Ag2 Se2 Sn1 Te1 [No. 36] by HSE06 → volume 30.0 Å³ per atom
Cd1 Hf1 N2 [No. 156] by LDA → volume 13.1 Å³ per atom
C1 Hf3 [No. 71] by HISS → volume 18.3 Å³ per atom
Ti3Au [P4/mmm], +1% biaxial strain in the (001) plane by BEEF-vdW → volume 17.3 Å³ per atom [measured: unstrained Ti3Au (Pm-3m): volume = 17.83 Å³/atom (diffraction)]
KBeAs [P-6m2] by MACE-MPA-0 (machine-learned potential) → volume 23.5 Å³ per atom
Be1 Cd4 Mg1 Se5 Te1 [No. 8] by PBEsol → volume 26.7 Å³ per atom
Bi2 Na1 O6 Sc1 [No. 146], (0001) plane strained biaxially by -3% by MACE-MPA-0 (machine-learned potential) → volume 14.1 Å³ per atom
C1 Mo2 N1 Ru1 W1 [No. 5] by PBEsol → volume 11.8 Å³ per atom
Cd3 Hg1 Te5 Zn1 [No. 160] by LDA → volume 32.2 Å³ per atom
Sc3Te2Se [P-3m1] by rev-vdW-DF2 → volume 23.4 Å³ per atom
Al1 Cu6 Mg1 [No. 187] by r²SCAN → volume 12.4 Å³ per atom
CdPb2I6 [C2/m] by r2SCAN+rVV10 → volume 40.6 Å³ per atom
Ca1 Ge1 O6 Se1 [No. 149] by r²SCAN → volume 11.6 Å³ per atom
Mg1 Zr3 [No. 139], (001) plane strained biaxially by +1.5% by r²SCAN → volume 22.9 Å³ per atom
Cr1 Ir3 [No. 221] by PET-OMat-S (machine-learned potential) → volume 13.9 Å³ per atom
anatase TiO2, +1.5% uniaxial deformation along [110] by r²SCAN → volume 11.5 Å³ per atom [measured: unstrained TiO2 (I41/amd): volume = 11.35 Å³/atom (298 K, diffraction)]
Ag1 Ni2 Zn1 [No. 123] by PBEsol → volume 12.4 Å³ per atom
CdS [Cmc21] by PBEsol → volume 24.9 Å³ per atom [measured: CdS (F-43m): volume = 24.81 Å³/atom (diffraction)]
Pt3 S1 Se4 Te1 [No. 156] by r2SCAN+D3(BJ) → volume 21.2 Å³ per atom
Al1 Co2 Ge2 [No. 164] by PBEsol → volume 13.2 Å³ per atom
As1 Ga1 In2 P1 Sb1 [No. 1] by r2SCAN+D3(BJ) → volume 27.1 Å³ per atom
Al1 Bi1 Cd2 O6 [No. 146] by HSE06 → volume 12.4 Å³ per atom
Ba1 In2 [No. 227] by MS-PBEl → volume 31.3 Å³ per atom
Ge2 O8 Ti1 Zr1 [No. 71] by WC → volume 10.7 Å³ per atom